{"formula": "Ga7N2As3Sb2", "sg": "No. 160", "xc": "PBEsol", "volume [Å³/atom]": 20.8}
{"formula": "BaSrPbF6", "sg": "Imm2", "case": "+2% uniaxial strain along [100]", "xc": "PBEsol", "calculated band gap [eV]": 4.79}
{"formula": "Ga3AlBP5", "sg": "No. 160", "xc": "BEEF-vdW", "formation energy [eV/atom]": -0.31}
{"formula": "C12H16Cl4N2O6Pt", "sg": "No. 2", "case": "under an applied pressure of 4 GPa", "xc": "LDA", "volume [Å³/atom]": 8.6, "measured": "C12H16Cl4N2O6Pt (P-1) at ambient pressure: volume 11.36 Å³/atom (173 K, diffraction)"}
{"formula": "manganese dioxide", "sg": "No. 58", "xc": "SCAN", "largest spin moment on one atom [μB]": 2.590, "measured": "MnO2 (P42/mnm): ordered moment 2.34 μB (for Mn)"}
{"formula": "Sr6SnSiNF", "sg": "No. 216", "xc": "HSE06", "calculated band gap [eV]": 0.38}
{"formula": "CsB3S5", "sg": "P1", "case": "+3% uniaxial strain along [100]", "xc": "HSE06", "calculated band gap [eV]": 3.54}
{"formula": "magnesium scandium oxide (Mg2Sc2O5)", "sg": "No. 194", "xc": "SevenNet-l3i5 (machine-learned potential)", "bulk modulus [GPa]": 140}
{"formula": "ZrSn2S4Se2", "sg": "No. 8", "case": "uniaxial [010] strain of +2.4%, laterally clamped", "xc": "LAK", "electron effective mass [m_e]": 0.82}
{"formula": "lead cadmium sulfide (PbCd4S5)", "sg": "No. 139", "xc": "vdW-DF", "volume [Å³/atom]": 23.6}
{"formula": "Pb2HgSe3", "sg": "Immm", "xc": "r2SCAN", "density [g/cm³]": 8.544, "mean distance to the nearest neighbour [Å]": 2.936, "lattice constant a [Å]": 4.249, "lattice constant b [Å]": 6.151, "lattice constant c [Å]": 12.67, "mean distance from the Se site to its 6 nearest neighbours [Å]": 3.024}
{"formula": "intermetallic PdAuIn", "sg": "No. 107", "xc": "r2SCAN-L", "density of states within about 0.2 eV of the Fermi level [states/eV per atom]": 0.365, "mean Fermi velocity [10⁵ m/s]": 10.34}
{"formula": "lithium silver tantalum selenide (LiAg2TaSe4)", "sg": "No. 111", "xc": "r2SCAN", "shear modulus (Hill average) [GPa]": 7.98, "Young's modulus (Hill average) [GPa]": 20.58, "elastic constant C11 [GPa]": 44.65, "elastic constant C12 [GPa]": 8.57, "elastic constant C13 [GPa]": 4.21}
{"formula": "intermetallic Ti5Pt", "sg": "No. 65", "xc": "PET-MAD-S 1.6 (machine-learned potential)", "lowest optical phonon at the zone centre (negative if imaginary) [cm⁻¹]": 86.12}
{"formula": "ScTa3", "sg": "Fm-3m", "xc": "sX-LDA", "calculated band gap [eV]": 0.00}
{"formula": "intermetallic AuCu2Sn4", "sg": "No. 166", "xc": "PET-OMat-S (machine-learned potential)", "lowest optical phonon at the zone centre (negative if imaginary) [cm⁻¹]": 45.02}